Simulation summary

| crystal | space group | system | theory | remark | result | observed |
|---|---|---|---|---|---|---|
| monoclinic Al2GaSc3N6 | Pm | neutral Sc_{Al} (site 2 of 2), vs. pure elements, 24 atoms/cell | HSE06 | doubtful: it includes the strain energy of another functional's geometry | E_form -1.6 eV | - |
| CuAgYLa | - | (110) film, roughly 8 Å in thickness, outermost Ag sites occupied by Cd | HSE12s | - | calculated energy band gap 0.0 eV | - |
| Cr4SnS8 | F-43m | (001) surface, 15.0 Å film | r2SCAN | - | specific surface energy 0.3 J/m² | - |
| monoclinic Bi2ScSbSe6 | Cm | - | r2SCAN+D3(BJ) | - | cell volume per atom 27 Å3/atom | - |
| V3Sn5Ge | C2 | - | PBEsol | - | cell volume per atom 18 Å3/atom | - |
| alpha-diplatinum silicide | - | - | r2SCAN | - | a 3.942 angstrom; unit cell dimension c 5.961 angstrom; density 14.99 g/cm3; mean NN distance 2.471 angstrom; average distance from Pt to its 10 nearest neighbors 2.700 angstrom | a = 3.933, c = 5.91 Å, density = 15.196 g/cm³ (α, ZrH2 type, at 34 at.% Si, X-ray density) |
| orthorhombic ordered Hf0.5Ti0.5GeO4 | Imm2 | neutral V_{Ge} (site 1 of 2), calculated in a cell of 24 atoms | r2SCAN | doubtful | M_tot per cell 1.945 Bohr magnetons | - |
| orthorhombic CdTlSb(010) | Pnma | 4.9 Å slab | vdW-DF-C09 | doubtful: it includes the strain energy of another functional's geometry | specific surface energy 0.6 J/m² | - |
| rhombohedral ordered Sc0.4In0.6N(11-20) | R3m | 7.0 Å slab | optPBE-vdW | - | E_vac − E_CBM 3.8 eV | - |
| Hg3STe2 | Cmc21 | (100) surface, 20.0 Å film | SG4 | - | ionisation energy 4.9 eV | - |
| orthorhombic ordered Rb0.5Cs0.5Au2As0.5P0.5 | F222 | - | r2SCAN+rVV10 | - | lowest photon energy hν with α ≥ 10 μm⁻¹ 1.424 eV; reflectance (589 nm) 39.91 %; 589 nm refractive index 3.044; 193 nm refractive index 1.529; optical extinction coefficient at a wavelength of 193 nm 1.063 | - |
| tetragonal copper aluminum diselenide | P4_2/m | - | r2SCAN+D3(BJ) | - | cell volume per atom 25 Å3/atom | CuAlSe2 (I-42d): volume = 21.54 Å³/atom (diffraction) |